{"formula": "Sc6FeAs2", "sg": "P-62m", "xc": "r2SCAN+rVV10", "cell volume per atom [Å³ per atom]": 20}
{"formula": "Sc4ZrN4 (scandium zirconium nitride)", "sg": "#87", "xc": "r2SCAN", "hyperbolic bandwidth [eV]": 0.00, "C* value in CIELAB colour space": 19, "color coordinate L*": 60.8, "CIELAB red–green component": 12, "yellowness (b*)": 15, "lowest plasma energy ħω_p over all polarisations [eV]": 2.57}
{"formula": "ThGeS", "sg": "#139", "lab value": "volume 22.18 Å³/atom (diffraction)", "xc": "r2SCAN", "cell volume per atom [Å³ per atom]": 23}
{"formula": "zirconium disulfide", "sg": "#164", "xc": "strained cells' levels (r2SCAN, without spin-orbit coupling)", "deformation potential E_def of the valence band [eV]": 2.5}
{"formula": "MgHgSe2 (magnesium mercury selenide)", "sg": "#122", "xc": "HISS", "computed bandgap energy E_g from HISS [eV]": 2.01, "computed HISS minimum direct gap minus fundamental gap [eV]": 0.00}
{"formula": "SnV3O9 (tin vanadium oxide)", "sg": "#9", "case": "temperature: 50", "xc": "Boltzmann equation in the hybrid HSE06", "mean frequency-normalised phonon linewidth at 50 K from HSE06 Boltzmann transport [%]": 0.65, "off-diagonal share of the lattice thermal conductivity at 50 K in an HSE06 BTE calculation [%]": 0.86}
{"formula": "Np-Pd compound NpPd7", "sg": "#225", "xc": "PBEsol", "formation energy from the elements [eV atom⁻¹]": -0.2}
{"formula": "K2GeH6", "sg": "#225", "xc": "r2SCAN+rVV10", "density [g/cc]": 2.21, "ΔE vs. competing phases [meV per atom]": 77, "E_coh [eV atom⁻¹]": 2.31}
{"formula": "CdSb2 (cadmium antimonide)", "sg": "#164", "xc": "r2SCAN+D4", "G [GPa]": 20, "E-modulus [GPa]": 54}
{"formula": "Mn3Co8Si5", "sg": "Pm-3m", "xc": "Meep, on r2SCAN", "ER of the wire-grid polarizer (WGP) at 365 nm [dB]": 40.0, "wire-grid polarizer transmittance at 365 nm [%]": 64}
{"formula": "Zn3SeS2", "sg": "#9", "xc": "G0W0@r2SCAN, with spin-orbit coupling where it matters, averaged at 300 K, over all directions", "G₀W₀ mean hole effective mass m_h* [m_0]": 0.727}
{"formula": "Mg-Cu-In compound MgCuIn2", "sg": "#63", "xc": "r2SCAN+rVV10", "G [GPa]": 29, "E-modulus [GPa]": 77}
{"formula": "Ba2ZnTeO6", "sg": "#12", "xc": "r2SCAN, without spin-orbit coupling, at 300 K", "electron effective mass for density of states calculations [m_0]": 0.41, "hole DOS mass [m_0]": 6.31}
{"formula": "Nb12RhSn3", "sg": "Pmmm", "xc": "r2SCAN", "cell volume per atom [Å³ per atom]": 18}
{"formula": "RbAg2AsS4", "sg": "I222", "case": "(010) surface", "xc": "r2SCAN", "surface energy σ [J/m²]": 0.2}
{"formula": "MgB (magnesium boride)", "sg": "#166", "xc": "r2SCAN", "ρ_ph(300 K) along the best-conducting direction (r2SCAN) [μΩ·cm]": 5.02}
{"formula": "LiSi2N3", "sg": "#36", "xc": "an independent-particle absorption spectrum (r2SCAN, shifted to G0W0's gap)", "remark": "by direct transitions alone, 0.44 eV above the indirect gap", "photon energy at α = 1 × 10⁴ cm⁻¹ [eV]": 7.88}
{"formula": "iron(II) oxide", "sg": "#15", "lab value": "FeO (wüstite, Fm-3m): bulk modulus 154 GPa (isothermal, high-pressure XRD)", "xc": "r2SCAN+U", "incompressibility [GPa]": 162}
{"formula": "MgHg2ZnS4", "sg": "I-4", "xc": "r2SCAN+rVV10", "magnetic moment per atom [Bohr magnetons per atom]": 0.0}
{"formula": "Fe-Co compound Fe2Co5", "sg": "#12", "xc": "phonons alone in PBEsol, with the spins held in order, at 300 K", "electronic mean free path ℓ (300 K, phonon scattering only) [nm]": 51.2, "intrinsic (phonon-limited) resistivity ρ at 300 K [μΩ·cm]": 2.87}
{"formula": "Ni-Cu compound Ni7Cu", "sg": "#225", "xc": "r2SCAN, from the optical spectrum", "free-carrier plasma energy [eV]": 6.71}
{"formula": "PdTe5 (palladium telluride)", "sg": "#10", "xc": "r2SCAN", "incompressibility [GPa]": 34}
{"formula": "Sc5Se8 (scandium selenide)", "sg": "#12", "xc": "r2SCAN", "computed electronic band gap [eV]": 0.0}
{"formula": "cubic lanthanum aluminate", "sg": "#221", "lab value": "LaAlO3 (perovskite, R-3c): band gap 5.6 eV; LaAlO3 (pseudocubic perovskite, R-3c): density 6.51 g/cm³ (single crystal, 298 K)", "xc": "r2SCANh", "computed minimum vertical gap between the valence and conduction bands [eV]": 4.92, "computed E_gap with SO coupling [eV]": 4.78, "density [g/cc]": 6.58, "ΔE vs. competing phases [meV per atom]": -71}
{"formula": "L10 MnGa", "xc": "r2SCAN+DMFT at 600 K with a fixed double counting", "relative resistivity variation (assumed scattering rate 1/τ → 0.1/τ) [%]": 2, "DMFT power factor in the paramagnetic state at 600 K [μW/(cm K²)]": 0.0, "electron thermal conductivity at 600 K from dynamical mean-field theory [W/mK]": 8.14}
{"formula": "Fe12O13 (iron oxide)", "sg": "#2", "xc": "r2SCAN+U", "density [g/cc]": 5.63, "ΔE vs. competing phases [meV per atom]": 40}
{"formula": "Rb2TaF7 (rubidium tantalum fluoride)", "sg": "#59", "xc": "r2SCAN", "magnetic moment per atom [Bohr magnetons per atom]": 0.0}
{"formula": "Ta-Mn-Pd compound TaMn3Pd12", "sg": "#139", "case": "(103)-oriented surface", "xc": "r2SCAN", "surface energy σ [J/m²]": 1.6}
{"formula": "hafnium oxide", "sg": "#29", "xc": "PBEsol", "RMS radius of the self-trapped hole [Å]": 1.86, "hole self-trapping energy E_ST (polaron equations) [eV]": 0.56}
{"formula": "Al5O6(BO3)", "sg": "Cmc21", "lab value": "volume 10.91 Å³/atom (diffraction)", "xc": "B3LYP", "cell volume per atom [Å³ per atom]": 11}
{"formula": "Nb4NiGe (niobium nickel germanide)", "sg": "#97", "case": "(111)-oriented surface, ISPIN = 1", "xc": "r2SCAN", "work function Φ [eV]": 4.0}
{"formula": "Co3NiSi8 (cobalt nickel silicide)", "sg": "#221", "xc": "r2SCAN, Reuss's bound at 300 K", "Reuss bulk modulus K_R at 300 K (r2SCAN) [GPa]": 185.6}